How well do first-principles methods describe BaH2Te2O8 (P21/c)?

Volume: calculated: r2SCAN 13.08 Å³/atom | experiment: 12.87 Å³/atom (295 K, diffraction)